First-principles data

formula & symmetry & case & method & remark & calculated lowest direct bandgap [eV] & experiment \\
\hline
GeSi3 & C2/m & at 2 GPa & PBEsol & - & 0.742 & - \\
SnO & - & nanosheet, +4% uniaxial strain in its plane, at right angles to a shortest lattice vector, other dimensions held & WC & - & 2.718 & - \\
MoW3Se4Te4 & P3m1 & - & r2SCAN & - & 0.650 & - \\
MoSnLi2O6 & R-3 & -3% biaxial strain in the (0001) plane & LDA & - & 2.813 & - \\
CsLiPb2Cl6 & P4/mmm & - & LAK & - & 2.426 & - \\
Ti2SrCaO6 & Pmm2 & -0.5% biaxial strain in the (001) plane & r2SCANh & - & 3.757 & - \\
Ba2S3 & I4_1md & - & GW (G₀W₀@PBE) & - & 2.954 & - \\
Pb5SSeTe3 & I4mm & -1.6% uniaxial strain along [001] & HSE06 & - & 0.861 & - \\
WMoO6 & Fm-3m & - & HSE06@PBE & doubtful: the smearing may have much effect on the result & 1.797 & - \\
B2PN & P-4m2 & -2.4% biaxial strain in the (001) plane & r2SCAN & - & 0.685 & - \\
YGaN2 & P3m1 & - & HSEsol & - & 2.296 & - \\
SiO2 & Pna2_1 & +3.6% uniaxial strain along [001], other dimensions held & mBJ & - & 8.642 & unstrained SiO2 (P42/mnm): optical gap 8.75 eV (single crystal, 290 K, optical absorption threshold) \\